Calculated properties

According to DFT-PBEsol, AuRhGeSe4 [Imma] has a mean atomic volume of 21 Å³/atom. According to DFT-PBEsol, Y2TiIrSi2 [P-4m2] has an electronic DOS in a window of about ±0.4 eV centered on the Fermi energy of 0.792 states/eV per atom, a degree of spin polarisation around E_F of -0.61 % and a largest on-site spin moment of 0.098 Bohr magnetons. According to PET-OMat-S (machine-learned potential), La5NiTe2 [Pbam] has a formation energy per atom of -0.9 eV atom⁻¹. According to SCAN, orthorhombic CaTiO3 [Pnma] has a theoretical largest gap near E_F of 2.800 eV and a theoretical energy of the lowest unoccupied state relative to the highest occupied state of 2.800 eV. In the lab, it shows a band gap of 3.5 eV (orthorhombic perovskite). At the DFT-r2SCAN level, a (11-20)-oriented surface of Li2Ba2SbBi [P-6m2] (9.8 Å thick layer) shows a surface energy per unit area of 0.6 J/m². According to DFT-HSE06, a neutral vacant selenium site (Va(Se)) (next to 2 Ac, 3 Na and 1 Y) in Na2AcYSe4 [P2/m] (supercell size: 32 atoms) has a theoretical largest gap near E_F of 1.993 eV, a theoretical energy of the lowest unoccupied state relative to the highest occupied state of 0.563 eV, a total magnetization of the cell of 0.000 Bohr magnetons and a largest on-site spin moment of 0.102 Bohr magnetons. According to DFT-PBEsol, NbW2Mo4 [Fmmm] has a frequency of the lowest Γ-point optical mode (negative values denote imaginary frequencies) of 60.86 cm-1. At the DFT-HSE06 level, a (001)-oriented surface of AuCuIn [I4/mmm] (20.4 Å thick layer) (remark: doubtful: it includes the strain energy of another functional's geometry) shows a surface energy per unit area of 0.7 J/m². At the DFT-PBEsol level, a neutral Co vacancy (11-fold site) in MnCo6P4 [P-6m2] (33-atom cell) shows an electronic DOS in a window of about ±0.4 eV centered on the Fermi energy of 0.579 states/eV per atom, a degree of spin polarisation around E_F of -28.89 %, a total magnetization of the cell of 12.62 Bohr magnetons and a largest on-site spin moment of 3.524 Bohr magnetons. According to DFT-HSE06, the (110) surface of Co2ZnGe [P4/mmm] (10.0 Å film) (remark: doubtful: it includes the strain energy of another functional's geometry) has a surface energy per unit area of 1.4 J/m². At the optPBE-vdW level, a vanadium-on-nickel substitution in trirutile NiTa2O6 (substituted fraction x = 1/4) (remark: doubtful: it includes the strain energy of another functional's geometry) shows a substitution energy E_sub of -2.8 eV. At the r2SCAN+rVV10 level, a neutral vacant tungsten site (Va(W)) in WMoRh2Co4 [Amm2] (32-atom supercell, elemental reference states) (remark: doubtful: it includes the strain energy of another functional's geometry) shows a defect formation enthalpy ΔH_f of 3.4 eV. At the DFT-r2SCAN level, a sulfur-on-nitrogen substitution (S(N)) in Zr2InN [P63/mmc] (substituted fraction x = 1/8) shows a substitution energy E_sub of 1.4 eV. According to DFT-r2SCAN, a (100)-oriented surface of Sn2GeSiO8 [Imm2] (9.7 Å thick layer) has an electron affinity (EA) of 5.6 eV. At the EAM (force field) level, Ag6CuPt7 [Amm2] shows a mean atomic volume of 15 Å³/atom. According to DFT-r2SCAN, a neutral vacant indium site (Va(In)) (site 2 of 4) in In2AlN3 [Cm] (supercell size: 36 atoms) has a total magnetization of the cell of 3.001 Bohr magnetons. According to SOGGA, the (110) surface of WPt2Cu [P4/mmm] (7.8 Å film) (remark: doubtful: it includes the strain energy of another functional's geometry) has a surface energy per unit area of 2.9 J/m². At the DFT-r2SCAN level, La2RhSe [R-3m] shows a lattice parameter along the a axis of 4.183 Å and a c-axis lattice parameter of 22.00 Å. At the DFT-PBEsol level, a (100) film of Hf4Fe (about 12 Å thick) shows a magnetic moment of 0.0 μ_B/atom. At the HISS level, a neutral vacant scandium site (Va(Sc)) (10-fold site) in Sc4Ir2In [R-3m] (supercell size: 49 atoms) shows an electronic DOS in a window of about ±0.4 eV centered on the Fermi energy of 0.419 states/eV per atom. At the PET-OMat-S (machine-learned potential) level, Mg2Ge2PAs3 [C2] shows a Voigt–Reuss–Hill shear modulus of 27.65 GPa, a modulus of elasticity (Hill average) of 70.70 GPa, a VRH Poisson's ratio of 0.279, a polycrystalline P-wave velocity of 4.890 km/s, a polycrystalline shear wave velocity of 2.709 km/s and a Debye characteristic temperature from elastic data of 308.2 K. According to PBEsol+DMFT, TaNbC2 [I41/amd] has a largest local d moment surviving at long times in the paramagnet of 0.031 Bohr magnetons, a largest instantaneous d-shell moment m_inst of 1.651 Bohr magnetons and a quasiparticle mass enhancement of 1.034. According to DFT-HSE06, a 2D form of GeO [Pmn21] (2-layer stack) has a theoretical bandgap of 2.7 eV. According to PET-MAD-S 1.6 (machine-learned potential), Ti4Bi3Sb [R3] has a formation energy per atom of -0.3 eV atom⁻¹.